Simulation summary

Formula & Space group & Case & Method & Remark & Result & expt. \\
\hline
BN & F-43m & -0.5% biaxial strain in the (111) plane & PBEsol & - & cell volume per atom 6 A^3/atom & unstrained BN (F-43m): volume = 5.91 Å³/atom (diffraction) \\
rutile GeO2 & P42/mnm & - & PBEsol & - & bulk modulus K 229 GPa & bulk modulus = 259 GPa (tetragonal) \\
AlInP$_{2}$ & P3m1, #156 & in the GaAlP$_{2}$ lattice & PBE & - & calculated electronic band gap 1.3 eV & In0.5Al0.5P (zincblende random alloy, F-43m): smallest direct gap = 2.6 eV (film, low-temperature optical absorption) \\
L10 IrNb & - & - & PBEsol & - & ρλ perpendicular to the c-axis 5.597 10⁻¹⁶ Ω m²; (ρλ)_c 6.063 10⁻¹⁶ Ω m² & - \\
K$_{4}$ClF$_{3}$ & Pm$\bar{3}$m, #221 & - & PBE & doubtful & directionally averaged hole effective mass (harmonic mean) 3.445 m0 & - \\
dilithium oxide & Fm$\bar{3}$m, #225 & 3 GPa & LDA & - & cell volume per atom 8 A^3/atom & Li2O (Fm-3m) at ambient pressure: volume = 8.22 Å³/atom (diffraction) \\
AlIn$_{2}$P$_{2}$As & I$\bar{4}$m2, #119 & - & PET-OMAD-S (machine-learned potential) & - & cell volume per atom 24 A^3/atom & - \\
zinc-blende ZnS & F-43m & - & PBEsol+D3(BJ) & - & calculated electronic band gap 2.0 eV & band gap = 3.66 eV (zincblende, 300 K) \\
Ba2NH & R-3m & - & PBEsol & - & Hill-averaged shear modulus G$_{H}$ 21.35 GPa; polycrystalline Young's modulus (Hill) 53.67 GPa; elastic tensor component C$_{11}$ 75.16 GPa; elastic tensor component C$_{12}$ 24.71 GPa; elastic tensor component C$_{13}$ 20.14 GPa & - \\
BaPd & Cmcm & - & LDA & - & enthalpy of formation -0.5 eV atom⁻¹ & - \\
TlYTe2 & R-3m & - & PBEsol & - & Hill-averaged shear modulus G$_{H}$ 21.88 GPa; polycrystalline Young's modulus (Hill) 54.64 GPa; elastic tensor component C$_{11}$ 62.75 GPa; elastic tensor component C$_{12}$ 17.10 GPa; elastic tensor component C$_{13}$ 26.59 GPa & - \\
RuRh & P-3m1 & - & r²SCAN & - & cell volume per atom 14 A^3/atom & - \\